Computed values

| crystal | symmetry | functional | result | measured |
|---|---|---|---|---|
| rock-salt lithium fluoride | - | LAK | TO phonon at Γ 327 cm⁻¹ | zone-centre TO phonon = 320 cm⁻¹ (NaCl structure, 298 K, IR reflectivity analysis) |
| grossite monocalcium dialuminate | - | revPBE | lattice constant a 13.066 Å; lattice constant b 9.021 Å; lattice constant c 5.531 Å; cell angle β 106.08 degrees | a = 12.886, b = 8.883, c = 5.442 Å (295 K, powder X-ray diffraction, on the paper's own axes) |
| high-temperature Ru2Ge3 | - | AM05 | lattice constant a 5.703 Å; lattice constant c 9.204 Å | a = 5.67, c = 9.184 Å (diffraction) |
| corundum-type dititanium trioxide | R-3c | PBE+D3 | spin moment of Ti 0.00 μB | - |